DFT results

According to HSE12, RhPd4Ni4 [I4/mmm] has a computed band gap E_g of 0.00 eV.

At the DFT-HSE06 level, a slab model of the (010) surface of WIrCo2 (~9 Å thick ({10-10} of the parent hexagonal lattice), outermost Ir replaced by Ru) shows a computed band gap E_g of 0.00 eV.

According to DFT-HSE06, a (001) film of Rb2HgGeSe4 (about 14 Å thick (on the ordered crystal's own axes), with Te for the outermost Se) (remark: doubtful: the cells may differ in a second way, such as a distortion that only some of them made, so their differences needn't come from the stated change) has a computed band gap E_g of 1.36 eV.

At the r²SCAN+SOC level, the (11-20) face of HgBiAs [P3m1] (8.2 Å thick) shows a computed band gap E_g of 0.73 eV.

According to vdW-DF, the (101) face of Sc3RhCo2 [P4/mmm] (11.8 Å thick) has a computed band gap E_g of 0.00 eV.

According to DFT-HSE06, the (110) face of ScNiCu [I4mm] (4.5 Å thick) has a computed band gap E_g of 0.00 eV.

At the r²SCAN+rVV10 level, ilmenite-type SnTiO3 [R-3] shows a computed band gap E_g of 1.23 eV. Experiment gives SnTiO3 (R-3) a band gap of 1.82 eV (powder, diffuse reflectance).

At the GW (G0W0 from PBE) level, zinc-blende AlAs [F-43m] shows a computed band gap E_g of 2.00 eV. In experiments on it, the band gap is 2.16 eV (approximate).

At the DFT-PBEsol level, FeRhCu2 [I-4m2] shows a computed band gap E_g of 0.00 eV.

At the PBE0 level, ordered Zn0.25Cd0.75S0.25Te0.75 [R3m] shows a computed band gap E_g of 2.06 eV.

At the HSE06+D3 level, a nanosheet of HgBr2 [P-3m1] (number of layers: 1) shows a computed band gap E_g of 3.20 eV. In experiments on bulk HgBr2 (Cmc21), the band gap is 3.5 eV.

At the HISS level, the (100) face of ordered In0.8Ga0.2As0.4Sb0.6 [Imm2] (8.9 Å thick) shows a computed band gap E_g of 1.39 eV.

At the DFT-PBEsol level, the (11-20) face of Sc2SbSe [P-6m2] (9.8 Å thick) shows a computed band gap E_g of 0.00 eV.

At the HSE06+D3(BJ) level, S [P3_221] shows a computed band gap E_g of 3.11 eV. As measured, S (native sulfur, Fddd) has a band gap of 2.6 eV (approximate).

At the DFT-HSE06 level, MgCu3O4 [Cmmm] (remark: doubtful) shows a computed band gap E_g of 0.72 eV.

At the TASK level, Sc5Ni4Zn [P4/mmm] shows a computed band gap E_g of 0.00 eV.

According to DFT-PBEsol, the (11-20) surface of LaYBiTe [R3m] (6.7 Å film) has a computed band gap E_g of 0.00 eV.

At the HISS level, the (100) face of CaScTiPt2 [I-4m2] (10.9 Å thick) shows a computed band gap E_g of 0.00 eV.

At the HSE12s level, the (110) face of L21 NbCo2Al (4.2 Å thick) shows a computed band gap E_g of 0.00 eV.

At the DFT-HSE06 level, the (110) surface of ScCuSe2 [C2/m] (11.1 Å film) shows a computed band gap E_g of 2.00 eV.

At the DD-r²SCANH level, ordered Hf0.5Zr0.5Mo2O8 [Pm] shows a computed band gap E_g of 5.89 eV.

According to r²SCAN+D3(BJ), ordered TiIrSi0.5Ge0.5 [Pmn2_1] has a computed band gap E_g of 0.00 eV.

According to HSEsol+SOC, the (100) face of LaYBi [I4/mmm] (8.9 Å thick) has a computed band gap E_g of 0.00 eV.

At the optB86b-vdW level, the (110) surface of AgAl3 [P4/nmm] (8.1 Å film) shows a computed band gap E_g of 0.00 eV.